We ran AM05 on a Co substitutional on vanadium in B2 VRu (1 out of 16) (remark: doubtful: it includes the strain energy of another functional's geometry) and found that its substitution energy is 0.29 eV.
When a Mo substitutional on Fe (site 1 of 2) in Mn-Fe-Ni compound MnFe₄Ni₁₅ [P4/mmm] (with 25% molybdenum) is calculated with HISS, the density of states within about 0.4 eV of the Fermi level is 0.182 states/eV per atom, the spin polarisation near the Fermi level is 52.27 %, the net spin moment of the cell is 27.89 μB and the largest spin moment on one atom is 4.077 μB.
We ran DFT (PBEsol) on a (0 0 1) slab of HfFe₄Ge₆ (hafnium iron germanide) [I4̄2m] (4.3-Å-thick slab) and found that its work function is 4.38 eV.
We ran vdW-DF3-opt2 on the (110) surface of La4GeP2 [Cmcm] (8.1 Å film) (remark: doubtful: it includes the strain energy of another functional's geometry) and found that its surface energy is 1.16 J/m2.
We ran PET-MAD-S 1.6 (machine-learned potential) on the Zr-Sc-Sn compound Zr₃Sc₃Sn₂ [Fmmm] and found that its transverse speed of sound in a polycrystal is 2.436 km/s and its elastic Debye temperature is 287.7 K.
When the (100) surface of Zn3SSeTe [Imm2] (8.1 Å film) is calculated with hybrid DFT (HSE06), the ionization energy is 5.84 eV.
We ran hybrid DFT (HSE06) on Ge1 O5 Sc2 [I4₁/amd] and found that its theoretical band gap is 4.49 eV.
When Al substituting for Zn in PbSn2ZnS4 [P1] (1 in 4) is calculated with DFT (PBEsol), the theoretical widest gap near the Fermi level is 0.668 eV and the theoretical gap between filled and empty levels is 0.000 eV.
We ran DFT (r2SCAN) on the (100) surface of ZrMnPt2 [I4/mmm] (12.0 Å film) and found that its net magnetic moment is 1.01 μB/atom.
We ran SOGGA on a neutral Ag vacancy (8-fold site) in Sr7Pd2Ag2 [Imm2] (33-atom cell, from the pure elements) (remark: doubtful: it includes the strain energy of another functional's geometry) and found that its formation energy is 0.44 eV.
When a neutral Ti antisite on the Mg site in MgTi₄N₅ (magnesium titanium nitride) [Immm] (simulation box of 50 atoms) is calculated with DFT (PBEsol), the density of states within about 0.4 eV of the Fermi level is 0.322 states/eV per atom.
We ran hybrid DFT (HSE06) on a (1 0 0) slab of La-Co-Ga compound LaCo₂Ga₅ [Immm] (4.0-Å-thick slab) and found that its density of states within about 0.2 eV of the Fermi level is 0.447 states/eV per atom.
When a neutral Sn antisite on the Pt site (site 2 of 3) in Ca-Mg-Pt-Sn compound Ca₂MgPt₄Sn₃ [P4̄m2] (simulation box of 30 atoms) is calculated with DFT (PBEsol), the density of states within about 0.4 eV of the Fermi level is 0.481 states/eV per atom.
Measurements on NiO (Fm-3m) find a shear modulus of 84 GPa (298 K, fully dense) and a Young's modulus of 231.9 GPa (single crystal, 298 K). Measurements on NiO (R-3m) find a Poisson's ratio of 0.28 (single crystal, 298 K, Voigt-Reuss-Hill average of measured pseudocubic elastic constants). We ran rev-vdW-DF2 on NiO (nickel oxide) [I4/mmm] (remark: doubtful) and found that its shear modulus (Hill average) is 51.32 GPa, its Young's modulus (Hill average) is 140.0 GPa and its Poisson's ratio (Hill average) is 0.364.
When the (101) surface of Ta2Al [I4/mcm] (5.9 Å film) is calculated with DFT (PBEsol), the density of states within about 0.2 eV of the Fermi level is 0.884 states/eV per atom.
When Ga2 P1 Sb1(0 1 0) surface [Cm] (10.2-Å-thick slab) is calculated with hybrid DFT (HSE06), the ionization energy is 5.27 eV.
We ran hybrid DFT (HSE06) on a (1 0 0) slab of CaMnRuSi₂ (calcium manganese ruthenium silicide) [I4̄m2] (7.9-Å-thick slab) and found that its theoretical band gap is 0.00 eV.
When MgSc₅N₆ (magnesium scandium nitride) [C2/m] is calculated with r2SCAN-L (remark: doubtful: it includes the strain energy of another functional's geometry), the formation energy is -1.83 eV/atom.
We ran DFT (PBEsol) on tetragonal CsTcO₄ and found that its theoretical band gap is 3.65 eV.
We ran r2SCAN+SOC on a neutral Zn-on-Au antisite (next to 1 Au and 11 Zn) in Au3Zn13 [Amm2] (32-atom cell, Au-rich) (remark: doubtful) and found that its formation energy is 0.82 eV.
When Mo5Cr3N8 [P3m1] is calculated with PET-OMat-S (machine-learned potential), the formation energy is -0.51 eV/atom.
When Mo substituting for Ta in Zr2TaWC4 [P2/m] (1 in 4) is calculated with DFT (PBEsol), the substitution energy is 1.45 eV.
We ran DFT (r2SCAN) on a Zn substitutional on Al in Mo-Ru-Al compound MoRuAl [I4mm] (1 out of 9) and found that its density of states within about 0.4 eV of the Fermi level is 0.505 states/eV per atom.
We ran optB88-vdW on a (0 1 0) slab of V₅Ge (vanadium germanide) [Cmmm] (6.1-Å-thick slab) and found that its density of states within about 0.2 eV of the Fermi level is 1.732 states/eV per atom.